| Formula | Symmetry | System | experimental value | Functional | Result |
|---|---|---|---|---|---|
| Si$_{2}$GeSn | R3m | +2.4% uniaxial strain along [1-100] | - | r2SCAN | a 4.157 Å; unit-cell edge length c 20.01 Å; crystal density 4.179 g/cc; mean nearest-neighbor separation 2.461 Å; shortest Si–neighbor distance in the first coordination shell 2.404 Å; first-shell Si bond distance (max.) 2.602 Å |
| Er4Zr5Co2As4 | P4/mbm | - | - | PBE | a 12.65 Å; unit-cell edge length c 3.811 Å |
| NiO (nickel monoxide) | R$\bar{3}$m | +1% biaxial strain in the (11-20) plane | unstrained NiO (NaCl type, rhombohedrally distorted, R-3m): a = 4.18 Å; unstrained NiO (trigonal, R-3m): density = 6.853 g/cm³ (300 K, X-ray density) | PBEsol | a 2.937 Å; unit-cell edge length c 7.161 Å; crystal density 7.028 g/cc; mean nearest-neighbor separation 2.059 Å; shortest Ni–neighbor distance in the first coordination shell 2.059 Å; first-shell Ni bond distance (max.) 2.081 Å |
| AgGaSeTe | Cm | -2.4% uniaxial strain along [001] | - | r2SCAN | a 11.84 Å; unit cell dimension b 3.986 Å; unit-cell edge length c 4.109 Å; crystal density 6.879 g/cc; mean nearest-neighbor separation 2.635 Å; shortest Te–neighbor distance in the first coordination shell 2.782 Å |
| LiAuTe | Fddd | +1.5% uniaxial strain along [010] | - | PBE | a 10.14 Å; unit cell dimension b 10.95 Å; unit-cell edge length c 11.67 Å; crystal density 6.795 g/cc; mean nearest-neighbor separation 2.704 Å; shortest Te–neighbor distance in the first coordination shell 2.605 Å |
| Bi$_{3}$SbTe$_{6}$ | Cm | -2% biaxial strain in the (100) plane | - | PBE+D3(BJ) | a 20.71 Å; unit cell dimension b 4.269 Å; unit-cell edge length c 7.403 Å; crystal density 7.737 g/cc; mean nearest-neighbor separation 3.052 Å; shortest Bi–neighbor distance in the first coordination shell 3.037 Å |
| NbSiC$_{2}$ | P3m1 | -0.8% biaxial strain in the (0001) plane | - | PBE | a 3.192 Å; unit-cell edge length c 11.07 Å; crystal density 4.929 g/cc; mean nearest-neighbor separation 1.968 Å; shortest C–neighbor distance in the first coordination shell 1.915 Å; first-shell C bond distance (max.) 2.087 Å |
| FeNi3B3 | Cc | +0.8% biaxial strain in the (001) plane | - | PBE | a 6.424 Å; unit cell dimension b 4.955 Å; unit-cell edge length c 7.742 Å; crystal density 7.283 g/cc; mean nearest-neighbor separation 1.985 Å; shortest Fe–neighbor distance in the first coordination shell 2.034 Å |
| CdZnO$_{2}$ | R3m | - | - | PBE | a 3.428 Å; unit-cell edge length c 17.23 Å; crystal density 5.963 g/cc; mean nearest-neighbor separation 2.049 Å; shortest Cd–neighbor distance in the first coordination shell 2.193 Å; first-shell Cd bond distance (max.) 2.228 Å |
| SnGe$_{3}$Si$_{2}$N$_{8}$ | Pm | - | - | PBEsol | a 7.968 Å; unit cell dimension b 3.076 Å; unit-cell edge length c 8.070 Å; crystal density 4.843 g/cc; mean nearest-neighbor separation 1.791 Å; interaxial angle β in the conventional cell 118.9 deg |
| In$_{4}$AlGaAs$_{4}$Sb$_{2}$ | P3m1 | -0.8% uniaxial strain along [1-100] | - | PBEsol | a 4.302 Å; unit-cell edge length c 21.14 Å; crystal density 5.356 g/cc; mean nearest-neighbor separation 2.576 Å; shortest In–neighbor distance in the first coordination shell 2.633 Å; first-shell In bond distance (max.) 2.825 Å |
| SnPbSi$_{2}$Ge$_{4}$ | I$\bar{4}$ | -2% biaxial strain in the (001) plane | - | r2SCAN | a 5.766 Å; unit-cell edge length c 11.82 Å; crystal density 5.683 g/cc; mean nearest-neighbor separation 2.458 Å; shortest Si–neighbor distance in the first coordination shell 2.392 Å; first-shell Si bond distance (max.) 2.399 Å |
| Pb2NiB2O6 | P21/c | - | - | PBE+U | a 5.691 Å; unit cell dimension b 9.086 Å; unit-cell edge length c 6.360 Å; interaxial angle β in the conventional cell 116.2 deg |
| NiFe | P$\bar{6}$m2 | -1.6% uniaxial strain along [1-100] | unstrained NiFe (tetrataenite, P4/mmm): density = 8.275 g/cm³ (calculated from cell) | PBEsol | a 2.448 Å; unit-cell edge length c 4.067 Å; crystal density 8.902 g/cc; mean nearest-neighbor separation 2.448 Å; shortest Fe–neighbor distance in the first coordination shell 2.448 Å; first-shell Fe bond distance (max.) 2.494 Å |
| Pb2SSe | P4/mmm | at 3 GPa | - | r2SCAN | a 4.230 Å; unit-cell edge length c 5.979 Å; crystal density 8.153 g/cc; mean nearest-neighbor separation 2.990 Å; shortest Se–neighbor distance in the first coordination shell 2.990 Å; first-shell Se bond distance (max.) 2.991 Å |
| MgZnSSe | P3m1 | -0.8% uniaxial strain along [0001] | - | PBEsol | a 3.991 Å; unit-cell edge length c 13.00 Å; crystal density 3.716 g/cc; mean nearest-neighbor separation 2.395 Å; shortest Se–neighbor distance in the first coordination shell 2.446 Å; first-shell Se bond distance (max.) 2.568 Å |
| Cd$_{2}$ZnCl$_{6}$ | P$\bar{3}$m1 | - | - | PBE+D3(BJ) | a 3.748 Å; unit-cell edge length c 17.64 Å; crystal density 3.892 g/cc; mean nearest-neighbor separation 2.598 Å |
| MgGd$_{6}$Si$_{2}$S$_{14}$ | P3 | - | - | PBE+U | a 10.04 Å; unit-cell edge length c 5.673 Å |
| Na4IrO4 | I4/m | - | a = 7.184, c = 4.725 Å (tetragonal, 300 K, powder XRD) | PBE | a 7.262 Å; unit-cell edge length c 4.762 Å; crystal density 4.605 g/cc; mean nearest-neighbor separation 2.101 Å; shortest Ir–neighbor distance in the first coordination shell 1.938 Å; first-shell Ir bond distance (max.) 1.938 Å |
| TaPbSe$_{2}$ | P$\bar{6}$m2 | -1% uniaxial strain along [11-20] | unstrained TaPbSe2 (alpha phase, hexagonal, P-6m2): a = 3.45, c = 9.35 Å (X-ray diffraction) | LDA | a 3.397 Å; unit-cell edge length c 9.299 Å; crystal density 9.822 g/cc; mean nearest-neighbor separation 2.669 Å; shortest Ta–neighbor distance in the first coordination shell 2.561 Å; first-shell Ta bond distance (max.) 2.569 Å |
| HfNbN2 | P-6m2 | at 15 GPa | - | PBEsol | a 2.976 Å; unit-cell edge length c 5.416 Å; crystal density 11.97 g/cc; mean nearest-neighbor separation 2.177 Å; shortest Hf–neighbor distance in the first coordination shell 2.209 Å; first-shell Hf bond distance (max.) 2.209 Å |
| TlFeInO3 | Pnma | - | - | PBE+U | a 12.27 Å; unit cell dimension b 3.934 Å; unit-cell edge length c 8.821 Å |
| In$_{3}$PSb$_{2}$ | I$\bar{4}$m2 | +0.5% biaxial strain in the (001) plane | - | PBE | a 4.558 Å; unit-cell edge length c 19.11 Å; crystal density 5.178 g/cc; mean nearest-neighbor separation 2.753 Å; shortest In–neighbor distance in the first coordination shell 2.665 Å; first-shell In bond distance (max.) 2.842 Å |
| tetragonal Tl2201 | - | +4.5% uniaxial strain along [110] | unstrained Tl2Ba2CuO6 (I4/mmm): density = 8.06 g/cm³; unstrained Tl2Ba2CuO6 (Tl-2201, tetragonal, I4/mmm): a = 3.872, c = 23.15 Å (polycrystal, in multiphase sample, Tl-deficient, XRD) | PBE | a 3.975 Å; unit-cell edge length c 23.52 Å; crystal density 7.546 g/cc; mean nearest-neighbor separation 2.146 Å; shortest Cu–neighbor distance in the first coordination shell 1.987 Å; first-shell Cu bond distance (max.) 1.987 Å |